trigonal ordered Cd$_{0.5}$Hg$_{0.5}$Se (space group No. 156) was studied in DFT-LDA (remark: without LO-TO splitting), where its highest optical phonon frequency at Γ equals 200 cm⁻¹. cubic ordered Mg$_{0.75}$Cd$_{0.25}$O (space group No. 221) (+2% equibiaxial strain in (001), other strain components zero) was studied in GGA-PBEsol, where its low-frequency dielectric constant equals 24.7. MnTiO$_3$-II was studied in GGA-PBEsol (remark: doubtful), where its m$_h$* (harmonic average over directions) equals 4.395 mₑ. Within GGA-PBE, orthorhombic intermetallic Pt$_3$Cd$_3$Sn$_2$ (space group No. 25) is found to have a unit-cell edge length a of 3.433 angstrom, a lattice parameter b of 8.221 angstrom, a c-axis lattice parameter of 6.074 angstrom, a density of 11.24 g/cm³ and a mean nearest-neighbour (NN) spacing of 2.730 angstrom. hexagonal InBNP (space group No. 187) was studied in rVV10, where its calculated direct band gap equals 0.731 eV. Measurements on Fe (Fm-3m) find a volume of 11.89 Å³/atom (diffraction). Within PET-OMat-S (machine-learned potential), fcc Fe (remark: not the ground state) is found to have a cell volume per atom of 10.3 Å³/atom. Within MACE-MPA-0 (machine-learned potential), orthorhombic magnesium iron oxide (MgFeO$_2$) (space group No. 47) ((001)-plane biaxial strain: +0.5%) (remark: doubtful) is found to have a ΔE vs. the undeformed cell of 0.238 meV/atom and an average in-plane stress (σ$_{xx}$ + σ$_{yy}$)/2 (tensile > 0) of 0.691 GPa. Within GFN1-xTB (tight binding), monoclinic ordered Si$_{2.5}$Ge$_{0.5}$N$_4$ (space group No. 6) ((001)-plane biaxial strain: +3%) is found to have an electron band mass of 1.04 mₑ.